CrSiTe3 (R-3): calculated and measured properties

Highest zone-center phonon (calculated without LO-TO splitting): calculated: r2SCAN+rVV10 515 cm⁻¹; rVV10 483.5 cm⁻¹; PET-OMat-S+D3(BJ) (machine-learned potential) 499.6 cm⁻¹; r2SCAN+D3(BJ) 517.7 cm⁻¹ | measured: 518.4 cm⁻¹ (single crystal, high-resolution Raman); 518 cm⁻¹ (at a low temperature, by Raman spectroscopy, on a single crystal)
Lattice constant c: calculated: rVV10 20.69 Å; r2SCAN+D3(BJ) 20.78 Å; r2SCAN+rVV10 20.91 Å; PBE+D3(BJ) 19.83 Å; rev-vdW-DF2 20.41 Å | measured: 20.665 Å (trigonal layered van der Waals, 300 K, hexagonal setting, synchrotron powder XRD); 20.67 Å (rhombohedral layered, hexagonal setting, X-ray diffraction); 20.622 Å (hexagonal); 20.671 Å (layered rhombohedral, hexagonal setting, powder XRD)